Compound	Symmetry	Case	measured	Method	Remark	Result
Ag2ZnSnS4	I-4	-	-	DFT (r2SCAN)	-	magnetic moment 0.00 μB per atom
PtSbAs	P213	(110) surface	-	r2SCAN+rVV10	-	surface energy 1.52 J/m²
ordered CdTe₀.₇₅S₀.₂₅	R3m	carriers: both	-	HSE06 with spin-orbit coupling where it matters, averaged at 300 K, over all directions	-	mean hole mass in HSE06 0.33 mₑ
TaIr₃H	Pm-3m	-	-	SCAN	-	formation energy -0.42 eV per atom
(210)-oriented Ca₃Sc₄O₈ surface	P4₃32	-	-	DFT (r2SCAN)	-	work function 2.93 eV
chalcopyrite Ga₀.₅Al₀.₅P	-	carriers: holes	-	PBEsol, with HSE06's band energies	-	hole mobility from full matrix elements, along the best axis 170 cm²/(V s); hole mobility in the basal plane, where the crystal is tetragonal, trigonal or hexagonal 170 cm²/(V s); hole mobility along c, where the crystal is tetragonal, trigonal or hexagonal 170 cm²/(V s); weighted hole mobility, the mobility times the density-of-states mass to the power 3/2 200 cm²/(V s); momentum relaxation time of holes 57 fs; size of the Seebeck coefficient with 10¹⁸ holes per cm³, by that model 470 μV/K
MoB₂S₄	P3m1	-	-	r2SCAN+rVV10	-	volume 15.6 Å³ per atom
MgCd4S5	I-4	-	-	DD-r2SCANH with spin-orbit coupling	-	excess of the least direct gap over the band gap by DD-r2SCANH 0.00 eV
Ba₄SrGe₂N₆	Cc	-	-	DFT (r2SCAN)	-	bulk modulus 71 GPa
ScHfB4	Pmma	(111) surface	-	DFT (r2SCAN)	-	work function 3.88 eV
ordered Sr₀.₅Ca₀.₅Ta₁.₅Nb₀.₅Si₄O₁₄	P1	-	-	DFT (r2SCAN)	-	shear modulus 37 GPa; Young's modulus 79 GPa
(001)-oriented Zr₂CN surface	I4₁/amd	-	-	DFT (r2SCAN)	-	surface energy 1.65 J/m²
BiVO₄	Pbcn	temperature: 300	BiVO4 (C2/c): thermal conductivity 1.74 W/(m K) (polycrystal, 96% dense, 295 K, laser flash diffusivity with DSC heat capacity)	hybrid DFT (HSE06)	-	lattice thermal conductivity along c at 300 K by the Boltzmann equation in HSE06 0.66 W/(m K)
Ti₂CN	I4₁/amd	-	-	DFT (r2SCAN)	-	bulk modulus 281 GPa
rock-salt ZrN	Fm-3m	-	-	r2SCAN, for the best-conducting or the mean polarisation	-	energy of the lowest plasmon for the best-conducting or the mean polarisation 3.24 eV
ordered CdSe₀.₂₅S₀.₇₅	P-43m	wavelength: 405, thickness: 500, diameter: 20, bias: 1.2, gap: HSE06, bands: semilocal, shift: 0.51	-	a photodiode's simulation (drift-diffusion from r2SCAN+rVV10 and HSE06, with an input set by hand)	with an input set by hand	photodiode bandwidth 31.11 GHz; quantum efficiency at 405 nm 96 %; bandwidth-efficiency product 29.89 GHz; saturation current density 6915.5 A/cm²